Calculated properties

DFT-r2SCAN gives NaLi5Sn2 in #141 an atomic volume of 19.1 Å3/atom. QSGW with the vertex predicts that zinc-blende boron monophosphide in #216 has a bandgap Eg (QSGW + vertex) of 2.25 eV and a minimum direct band gap from QSGW with vertex corrections of 4.61 eV. Experiment gives it a band gap of 2.0 eV (300 K). Experiment gives BP (F-43m) a smallest direct gap of 4.25 eV (film, photo- and electroreflectance). DFT-PBEsol predicts that PaSi3 in Pm-3m (compare: mixture) has a volume calculated with the PBEsol functional of 16.89 Å3/atom and an energy of formation ΔEf (GGA-PBEsol) of -0.507 eV per atom. r2SCAN, from the Fermi surface predicts that Ir2GaSi in Fm-3m has an average plasma frequency of 6.45 eV. DFT-r2SCAN predicts that MnP-type iridium monosilicide has an atomic volume of 14.1 Å3/atom. Experimentally, IrSi (Pnma) has a volume of 13.99 Å³/atom (diffraction). r2SCAN+rVV10, averaged at 300 K predicts that ScOI in P4/nmm has a ⟨mh*⟩ of 0.58 mₑ. DFT-r2SCAN predicts that TlAgTe in #62 has a static dielectric constant κ of 41.4. DFT-r2SCAN gives KLi2Pd2 in #129 an atomic volume of 23.2 Å3/atom. DFT-r2SCAN predicts that lanthanum dititanate pyrochlore has an atomic volume of 12.9 Å3/atom. Experimentally, La2Ti2O7 (P21) has a volume of 12.65 Å³/atom (diffraction). r2SCAN, of the electrons alone, at long wavelengths predicts that CuAlP4 in #76 has a refraction index of 3.231 and an optical birefringence of 0.114. DFT-r2SCAN predicts that Cu6SnWSe8 in #216 has an atomic volume of 22.5 Å3/atom. r2SCAN+rVV10, from the Fermi surface gives Zr2SnB in #194 an average plasma frequency of 3.96 eV.